According to DFT-PBE, MnCoPtNi5 (Pmmm) (-1.5% biaxial strain in the (001) plane) has an atomic volume of 12 Å^3/atom.

At the PBE+rVV10L level, CoNiRuTa (No. 216) shows an atomic volume of 14 Å^3/atom.

According to DFT-PBEsol, La2PbS6Sn (No. 14) has an atomic volume of 24 Å^3/atom.

At the SevenNet-0 (machine-learned potential) level, CrMo3N4 (No. 12) shows an atomic volume of 10 Å^3/atom.

According to PET-OMat-S (machine-learned potential), Co4Hf5Ni (No. 123) (+1% (001) biaxial strain) has an atomic volume of 16 Å^3/atom.

At the SevenNet-l3i5 (machine-learned potential) level, rock-salt TiN (Fm-3m) (+2.4% biaxial strain in the (001) plane) shows an atomic volume of 10 Å^3/atom. As measured, unstrained TiN (Fm-3m) has a volume of 9.51 Å³/atom (diffraction).

According to DFT-PBE, Au4Li (No. 166) (-1% (0001) biaxial strain) has an atomic volume of 17 Å^3/atom.

At the DFT (LDA) level, GaInPSb (No. 25) shows an atomic volume of 26 Å^3/atom.

At the rVV10+U level, ordered Hf0.75Zr0.25O2 (No. 121) shows an atomic volume of 12 Å^3/atom.

According to DFT-PBE, CdO3Si (No. 155) has an atomic volume of 11 Å^3/atom. In experiments on CdO3Si (P21/c), the volume is 12.62 Å³/atom (293 K, diffraction).

At the DFT-PBE level, zinc blende GaP (No. 216) (-1% (001) biaxial strain) shows an atomic volume of 21 Å^3/atom. Experiment gives unstrained GaP (F-43m) a volume of 20.24 Å³/atom (diffraction).

According to DFT-PBEsol, MoV3S8 (C2/m) has an atomic volume of 16 Å^3/atom.

At the r2SCAN+D3(BJ)-ATM+SOC level, cubic AlLaO3 (Pm-3m) shows an atomic volume of 11 Å^3/atom. When AlLaO3 (Pm-3m) is measured, the volume is 11.08 Å³/atom (diffraction).

At the PET-OMat-S+D3(BJ) (machine-learned potential) level, Co2MoSi2Ti (No. 26) (at p = 4 GPa) shows an atomic volume of 12 Å^3/atom.

At the revPBE level, Pb3Ti2SiO9 (P4/mmm) shows an atomic volume of 12 Å^3/atom.

According to DFT (LDA), ordered Hg0.5Zn0.5S (No. 156) (+2% (11-20) biaxial strain) has an atomic volume of 22 Å^3/atom.